DFT results

compound	symmetry	case	measured	method	result
CaScS2	R-3m, #166	-	-	r2SCAN meta-GGA	resistivity ρ at 300 K 24.0 μΩ·cm
TaNb2Mo3	Cmmm, #65	-	-	MACE-MPA-0 (machine-learned potential)	lowest ω_opt(Γ) (< 0 if imaginary) 116.9 1/cm
Mg3Zn3S2Se4	Cm, #8	+1% [010] uniaxial strain	-	DFT (PBEsol)	calculated energy band gap 1.92 eV
Na2CdZnF6	Fm-3m	-	-	HSE06 hybrid DFT	volume per atom 14.7 A^3/atom
Li3Ag2AuF6	C2/m	-	-	r2SCAN meta-GGA	static dielectric constant 7.8
PdSn2	Fm-3m, #225	uniaxial [001] strain of +3%, laterally clamped	unstrained PdSn2 (I41/acd): band gap = 0 eV (a metal, no gap)	HSE06 hybrid DFT	calculated energy band gap 0.00 eV
Hf4IrAu	P4/mmm, #123	uniaxial [001] strain of +3%, laterally clamped	-	DFT (PBEsol)	lowest ω_opt(Γ) (< 0 if imaginary) 60.76 1/cm
Ni2PtAg3Bi6	R-3	-	-	r2SCAN meta-GGA	volume per atom 23.3 A^3/atom
Al2PAs	R-3m	+2.4% biaxial strain in the (0001) plane	-	PET-OMat-S (machine-learned potential)	volume per atom 17.9 A^3/atom
TaTiN2	Pmn21, #31	constrained to the TaWN2 lattice	-	r2SCAN meta-GGA	DOS near EF (about ±0.2 eV) 0.584 states/eV per atom
Sc2GeTe	R3m	-	-	r2SCAN meta-GGA	volume per atom 23.6 A^3/atom
Sc3In2Al2N7	R-3m, #166	(0001) in-plane biaxial strain of -1%	-	PET-OMat-S (machine-learned potential)	volume per atom 10.9 A^3/atom
Sc2MoAl3	R-3m	-	-	DFT (PBEsol)	volume per atom 17.7 A^3/atom
SrBi2ZrO6	R3, #146	P = 8 GPa	-	SevenNet-0 (machine-learned potential)	volume per atom 14.9 A^3/atom
AuInTe2	P1	+1.6% biaxial strain in the (001) plane, other dimensions held	-	DSH	calculated energy band gap 1.66 eV
ZnHg2TeSSe	P21	-	-	Stillinger-Weber (force field)	K0 59 GPa